revPBE run on Au3Y [Pmmn, no. 59] finished: volume = 20.7 Å³ per atom
HSE06+D3 run on silver gallium telluride (AgGaTe2) [I-42d, no. 122] finished: volume = 29.3 Å³ per atom [expt.: volume = 29.51 Å³/atom (diffraction)]
RPBE run on molybdenum sesquisulfide (Mo2S3) [P2_1/m, no. 11] finished: volume = 17.2 Å³ per atom [expt.: volume = 16.48 Å³/atom (diffraction)]
revPBE run on perite (BiClO2Pb) finished: volume = 21.5 Å³ per atom [expt.: volume = 19.49 Å³/atom (diffraction)]
PBE+D3 run on AlB2-type holmium diboride finished: volume = 11.6 Å³ per atom [expt.: volume = 11.85 Å³/atom (diffraction)]
RPBE run on YCl3 [C2/m] finished: volume = 39.9 Å³ per atom [expt.: volume = 31.05 Å³/atom (diffraction)]
PBE run on CdEuGeSe4 [Ama2, no. 40] finished: volume = 28.0 Å³ per atom
PET-OMat (a learned potential that was trained on PBE), at its own relaxed structure and not DFT's run on full-Heusler GeMnRu2 finished: volume = 13.5 Å³ per atom
PBE run on Heusler Rh2MnGe [Fm-3m] finished: volume = 13.9 Å³ per atom
rVV10 run on Heusler Co2SiTi finished: volume = 12.0 Å³ per atom
MACE-MPA-0 (a learned potential that was trained on PBE), at its own relaxed structure and not DFT's run on bixbyite In2O3 [Ia-3] finished: volume = 13.7 Å³ per atom [expt.: volume = 12.94 Å³/atom (diffraction)]
LDA run on Ag2Y [I4/mmm, no. 139] finished: volume = 19.8 Å³ per atom
r2SCAN+D4 run on cobalt monoboride (CoB) [Pnma, no. 62] finished: volume = 7.5 Å³ per atom [expt.: volume = 7.86 Å³/atom (diffraction)]
RPBE run on monoclinic molybdenum dioxide finished: volume = 11.4 Å³ per atom [expt.: volume = 10.83 Å³/atom (diffraction)]
rVV10 run on Ce3Ga3Ge2O10S3 [P-62c, no. 190] finished: volume = 16.1 Å³ per atom
optB88-vdW run on iridarsenite (IrAs2) [P21/c] finished: volume = 18.1 Å³ per atom [expt.: volume = 17.34 Å³/atom (diffraction)]
r2SCAN+U run on BaY2CuO5 [Pnma] finished: volume = 13.7 Å³ per atom [expt.: volume = 13.67 Å³/atom (diffraction)]
PBE0 run on BaEu2O5Zn [Pnma, no. 62] finished: volume = 14.4 Å³ per atom [expt.: volume = 14.48 Å³/atom (diffraction)]
HSE06+D3 run on jamesonite FePb4S14Sb6 (remark: D3 may have made this false) finished: volume = 22.9 Å³ per atom [expt.: volume = 23.81 Å³/atom (diffraction)]
PBE run on calomel (mercurous chloride) finished: volume = 31.6 Å³ per atom [expt.: volume = 27.35 Å³/atom (diffraction)]
LDA run on δ-erbium(III) sulfide finished: volume = 21.7 Å³ per atom [expt.: volume = 22.95 Å³/atom (diffraction)]
PBE run on Hg3Te4Tl2 [C2/c, no. 15] finished: volume = 35.5 Å³ per atom [expt.: volume = 31.42 Å³/atom (293 K, diffraction)]
HSE06+D3 run on gurimite (barium orthovanadate) finished: volume = 15.3 Å³ per atom [expt.: volume = 15.79 Å³/atom (diffraction)]
vdW-DF2 run on O'3-sodium nickel oxide [C2/m, no. 12] finished: volume = 10.7 Å³ per atom [expt.: volume = 9.98 Å³/atom (diffraction)]
HSE06 run on Ca4GdO(BO3)3 [Cm] finished: volume = 12.6 Å³ per atom [expt.: volume = 12.49 Å³/atom (diffraction)]
r2SCAN+D3 run on sodium trihydrogen selenite (NaH3Se2O6) [P2_1/c, no. 14] finished: volume = 11.5 Å³ per atom
r2SCAN run on sodium metasilicate (Na2SiO3) [Cmc2_1, no. 36] finished: volume = 12.8 Å³ per atom [expt.: volume = 12.58 Å³/atom (diffraction)]
rev-vdW-DF2 run on Mg3Sb2 [P-3m1] finished: volume = 26.2 Å³ per atom [expt.: volume = 26.18 Å³/atom (diffraction)]
PBEsol run on elpasolite cesium silver bismuth chloride finished: volume = 30.4 Å³ per atom [expt.: volume = 31.43 Å³/atom (293 K, diffraction)]
HSE06 run on double perovskite Ba2EuO6Sb finished: volume = 15.3 Å³ per atom [expt.: volume = 15.29 Å³/atom (diffraction)]
B3LYP run on barite-type potassium perchlorate finished: volume = 16.2 Å³ per atom [expt.: volume = 14.80 Å³/atom (120 K, diffraction)]
HSEsol run on Ag2Lu [I4/mmm, no. 139] finished: volume = 19.8 Å³ per atom